Mn3BiSb2 (space group P6_3/mmc, no. 194) / r²SCAN / net magnetization: 1.91 μB/atom
Re2CoN (space group P-6m2, no. 187) / r²SCAN / maximum local moment m_max: 1.56 μB / net magnetization: 0.00 T / unsigned degree of spin polarisation at EF: 0.0 % / energy by which FM order is favored over the best competing order: -14 meV per magnetic atom
beta-KSiH3 / GGA-PBE / calculated energy band gap: 2.54 eV
KCu3Te2 (space group C2/m, no. 12) / r²SCAN / net magnetization: 0.00 μB/atom
DyHO (space group I4/mmm) / r²SCAN / V/N: 13.7 A^3/atom
Cs3V2Br9 (space group P6_3/mmc, no. 194), double counting: following, kelvin: 600 / PBEsol+DMFT at 600 K, paramagnetic / paramagnetic DFT+DMFT gap: 0.6 eV / largest long-lived local moment along one axis in paramagnetic DMFT: 2.1 μB
Pb2O3 (space group P6_3, no. 173) / r²SCAN / V/N: 19.7 A^3/atom [experimental value: Pb2O3 (P21/c): volume 15.28 Å³/atom (diffraction)]
Bi2NiO2F4 (space group I4/mmm, no. 139) / r²SCAN / calculated smallest direct band-gap energy Eg,dir: 1.77 eV